Experiment gives unstrained Mn2CoGe (F-43m) a saturation moment per atom of 0.7475 μB (polycrystal, 5 K, SQUID). inverse Heusler Mn2CoGe [F-43m] (-2.25% biaxial strain in the (001) plane, other dimensions held) was studied in WC, where its net magnetic moment μ equals 0.75 μ_B/atom.
HfS3TeZr [P3m1, trigonal] was studied in rev-vdW-DF2, where its volume per atom equals 24.0 Å³/atom.
Within hybrid DFT (HSE06), Ga2In5Sb7 [R3m, rhombohedral] is found to have a calculated E_gap of 0.16 eV.
CGaNbTa [Pm, monoclinic] was studied in DFT (PBEsol), where its volume per atom equals 14.1 Å³/atom.
CaC2N2S2 [C2/c] was studied in DFT (r2SCAN) (remark: doubtful), where its hole effective mass mh* harmonically averaged over directions equals 1.240 mₑ.
dinitrogen oxide [Pnma, orthorhombic] was studied in GAM, where its conduction-band effective mass equals 1.79 mₑ.
ordered Sn0.75Si0.25 [I-42d, tetragonal] was studied in HSE12+SOC, where its calculated E_gap equals 0.00 eV.
Ca3Sc2HfO9 [P-3m1] was studied in MACE-MPA-0 (machine-learned potential), where its volume per atom equals 13.9 Å³/atom.
CsGaSe2 [Immm, orthorhombic] (under 8 GPa pressure) was studied in hybrid DFT (HSE06), where its calculated E_gap equals 2.76 eV.
Within PET-OMat-S (machine-learned potential), Ir4Ni5Pt [Amm2, orthorhombic] (remark: without LO-TO splitting) is found to have a highest phonon wavenumber at q = 0 (without LO–TO splitting) of 248 cm^-1.
Within DFT (PBEsol), Cu5Ni3 [P4mm, tetragonal] is found to have a density of states within about 0.2 eV of the Fermi energy of 0.931 states/eV per atom.
C6H6N4O2 [P-1] was studied in rVV10 (remark: doubtful: the cell isn't fully relaxed), where its conduction-band effective mass equals 2.77 mₑ.
Within hybrid DFT (HSE06), Nb3Si2Sn2Ti [P-3m1, trigonal] (ordered P-3m1 structure with 20% unlike-atom pairs) is found to have a density of states within about 0.4 eV of the Fermi energy of 0.427 states/eV per atom.
Within SCAN0, O6RaSb2 [P-31m, trigonal] is found to have a calculated E_gap of 5.63 eV.
TiGaBr6 [R-3] was studied in hybrid DFT (HSE06), where its volume per atom equals 27.5 Å³/atom.
Au5CdP [P4/mmm, tetragonal] was studied in PET-OMat-S (machine-learned potential), where its volume per atom equals 18.6 Å³/atom.
InGa5B2P8 [R3m] (-1.6% uniaxial strain along [0001]) was studied in DFT (r2SCAN), where its volume per atom equals 18.6 Å³/atom.
Within EAM (force field), Au6NiPd [I4/mmm, tetragonal] is found to have a volume per atom of 16.0 Å³/atom.
Within hybrid DFT (HSE06), Au3Co [I4/mmm, tetragonal] (remark: not the ground state; doubtful: it includes the strain energy of another functional's geometry) is found to have a heat of formation of -0.01 eV/atom.
NiV11 [Immm, orthorhombic] was studied in hybrid DFT (HSE06), where its density of states within about 0.4 eV of the Fermi energy equals 0.796 states/eV per atom.
Within r²SCAN-L, AlPd12TiV2 [I4/mmm, tetragonal] (remark: doubtful: the average over energy may be far from the value at the Fermi level itself, and can even change the other way) is found to have a DOS spin polarization near EF of 42.24 %.
AlIn4P3Sb2 [Imm2, orthorhombic] (under 4 GPa pressure) was studied in DFT (r2SCAN), where its volume per atom equals 26.5 Å³/atom.
TaN [P-62m] (+3% uniaxial strain along [1-100], other dimensions held) was studied in MACE-MPA-0 (machine-learned potential), where its E_strained − E_unstrained equals 13.06 meV per atom and its longitudinal stress in uniaxial tension (+) or compression (−) equals 11.83 GPa.
AgGaO2 [Pna21] (+5.4% shear strain between [001] and [010]) was studied in DFT (PBEsol), where its reflectance at 589 nm equals 15.77 %, its index of refraction n for 589 nm light equals 2.230, its imaginary part of the refractive index at 589 nm equals 0.396, its index of refraction n for 193 nm light equals 1.919 and its imaginary part of the refractive index at 193 nm equals 0.734.